Simulation summary

As measured, Sc2O3 (Ia-3) has a band gap of 5.7 eV. With HSE06 hybrid DFT, we obtain for Gd2S3-type Sc2O3 (Pnma) a theoretical energy gap of 3.97 eV.
With r2SCAN meta-GGA, we obtain for Zr2GeTe (P63/mmc) (no spin) a theoretical energy gap of 0.00 eV.
In experiments on Bi2Te2S (R-3m), the band gap is 0.22 eV (polycrystal, from the Seebeck coefficient against temperature). Calculations on tetradymite (Bi2Te2S) (R-3m) with vdW-DF-cx yield a theoretical energy gap of 0.16 eV.
When Ti2Y2O5S2 (I4/mmm) is measured, the band gap is 1.9 eV (Ruddlesden-Popper type layered perovskite, tetragonal, powder, UV-vis diffuse reflectance spectroscopy). Calculations on tetragonal Ti₂Y₂O₅S₂ (I4/mmm, No. 139) with r2SCAN meta-GGA yield a theoretical energy gap of 1.16 eV.
Calculations on La3FeO6 (Cmc21) with HSE06 hybrid DFT yield a theoretical energy gap of 4.30 eV.
As measured, GeS2 (phase not stated) has a band gap of 3.4 eV. Calculations on high-temperature GeS₂ with TASK yield a theoretical energy gap of 3.33 eV.
With DD-RSH-CAM with spin-orbit coupling, we obtain for pyrochlore Ti₂Lu₂O₇ a theoretical energy gap of 5.33 eV.
Calculations on Bi2In2Se5 (P3m1) with r2SCAN+rVV10 yield a theoretical energy gap of 0.57 eV.
In the lab, Bi1.5In0.5Se3 (alloy, R-3m) shows a band gap of 0.6 eV (film, optical). With HSE06+D3, we obtain for rhombohedral InBi₃Se₆ (R3m, No. 160) a theoretical energy gap of 0.77 eV.
With DD-r2SCANH with spin-orbit coupling, we obtain for orthorhombic CdCu₂SiTe₂Se₂ (Fmm2, No. 42) a theoretical energy gap of 1.08 eV.
Calculations on tetragonal SiS2 (I-42d) with HSE06 hybrid DFT yield a theoretical energy gap of 4.20 eV.
With HSE06+D3, we obtain for CaBi2Se4 (R-3m) a theoretical energy gap of 1.14 eV.
Calculations on rhombohedral PbGeB₂O₆ (R3̄, No. 148) with HSE06 hybrid DFT yield a theoretical energy gap of 5.44 eV.
Calculations on tetragonal Zn₂HgCaO₄ (I4̄2m, No. 121) with HSE06 hybrid DFT yield a theoretical energy gap of 2.03 eV.
With r2SCAN meta-GGA, we obtain for Ti4AsN3 (P63/mmc) a theoretical energy gap of 0.00 eV.
With HSE06 hybrid DFT, we obtain for rhombohedral KSbO₃ (R3̄, No. 148) a theoretical energy gap of 4.40 eV.
With HSE06 hybrid DFT, we obtain for tetragonal TiAmBa₂O₆ (P4/mmm, No. 123) a theoretical energy gap of 2.48 eV.
Calculations on triclinic V₂Li₆O₇ (P1̄, No. 2) with HSE06 hybrid DFT yield a theoretical energy gap of 2.97 eV.
Calculations on orthorhombic ZnPdSc (Pnma, No. 62) with r2SCAN meta-GGA yield a theoretical energy gap of 0.00 eV.
Calculations on cubic PtGeTe (P2₁3, No. 198) with r2SCAN meta-GGA yield a theoretical energy gap of 0.37 eV.
Experiment gives Bi2GeTe4 (R-3m) a band gap of 0.19 eV (trigonal). Calculations on rhombohedral Bi₂GeTe₄ (R3̄m, No. 166) with HSE06+D3 yield a theoretical energy gap of 0.77 eV.
With HSE06 hybrid DFT, we obtain for monoclinic Al₂Ag₂Te₃Se (C2, No. 5) a theoretical energy gap of 2.07 eV.
With HSE06 hybrid DFT, we obtain for monoclinic Ga₂Ge₂O₇ (C2/c, No. 15) a theoretical energy gap of 4.87 eV.
Calculations on rhombohedral AlCuP₂S₆ (R3, No. 146) with HSE06 hybrid DFT yield a theoretical energy gap of 3.23 eV.
As measured, ZnAg2GeS4 (phase not stated) has a band gap of 2.5 eV (powder). With HSE06+D3, we obtain for kesterite ZnAg₂GeS₄ (I4̄, No. 82) a theoretical energy gap of 2.28 eV.
With HSE06 hybrid DFT, we obtain for triclinic Mo₂Sr₅N₇ (P1̄, No. 2) a theoretical energy gap of 2.06 eV.
Calculations on hexagonal Laves phase Ir₂Mg with r2SCAN+rVV10 yield a theoretical energy gap of 0.00 eV.
With HSE06 hybrid DFT, we obtain for monoclinic V₂FeO₆ (C2/m, No. 12) a theoretical energy gap of 2.10 eV.
Calculations on rhombohedral ZnYPO (R3̄m, No. 166) with DD-RSH-CAM with spin-orbit coupling yield a theoretical energy gap of 2.27 eV.
Calculations on tetragonal CdCuAgSiSe₄ (I4̄, No. 82) with HSE06 hybrid DFT yield a theoretical energy gap of 1.37 eV.
Calculations on Na8Cd (I4/mmm) with r2SCAN+rVV10 yield a theoretical energy gap of 0.00 eV.
With TASK, we obtain for orthorhombic SnLi₂Se₃ (Cmc2₁, No. 36) a theoretical energy gap of 1.75 eV.